Computed values

A freestanding sheet of GaS (+3.6% biaxial strain in its plane) was studied in r2SCAN+SOC, where its IP equals 6.2 eV.
LaMnSi (space group P4/nmm, #129) (spins alternating (110) planes) was studied in DFT-r2SCAN, where its average DOS within approximately ±0.4 eV of the Fermi level equals 0.666 states/eV per atom and its highest spin magnetic moment among all atomic sites equals 3.043 μ_B. In experiments on LaMnSi (P4/nmm), the ordered moment is 3.27 μB (powder, for Mn, 1.4 K, neutron diffraction).
A freestanding sheet of PdTaNbSe6 was studied in DFT-r2SCAN, where its calculated energy band gap equals 0.0 eV.
ScYAl2O6 (space group P-3m1, #164) (+1.6% biaxial strain in the (11-20) plane) was studied in B3LYP, where its calculated energy band gap equals 6.0 eV.
Fe2PtNi5 (space group P4/mmm, #123) (-0.5% uniaxial strain along [001]) was studied in DFT-PBE, where its calculated energy band gap equals 0.0 eV.
Within DFT-PBEsol, Pb3SnTi2O9 (space group Cmmm, #65) (remark: doubtful) is found to have an electron band mass of 1.17 mₑ.
Li2ClBr (space group P3m1) (-1% biaxial strain in the (0001) plane) was studied in revPBE+D3(BJ), where its strain energy E_s equals 0.562 meV per atom and its half-trace of the in-plane stress tensor (compression negative) equals -0.380 GPa.
HfZrS2Se2 (space group P-3m1, #164) (-1% biaxial strain in the (0001) plane) was studied in PET-OMAD-S+D3(BJ) (machine-learned potential) (remark: without LO-TO splitting), where its top zone-centre optical mode equals 324 cm⁻¹.
Within PET-MAD-S 1.6 (machine-learned potential), K2CuBiBr6 (space group Fm-3m, #225) (at 2 GPa) is found to have a lowest zone-center optical phonon frequency (negative if imaginary) of -46.53 cm⁻¹.
Within DFT-PBE, bcc In is found to have a Hill Young's modulus E_H of 8.44 GPa and a ν_VRH of 0.457. In the lab, In (I4/mmm) shows a Young's modulus of 10.5 GPa (298 K) and a Poisson's ratio of 0.46 (298 K).
NbVN2 (space group Pmma) (+1% biaxial strain in the (010) plane) was studied in MACE-MPA-0 (machine-learned potential), where its V/N equals 10 Å³ per atom.
CoPtPdNi (space group Pm, #6) (+1% biaxial strain in the (001) plane, other dimensions held) was studied in DFT-PBEsol, where its calculated energy band gap equals 0.0 eV.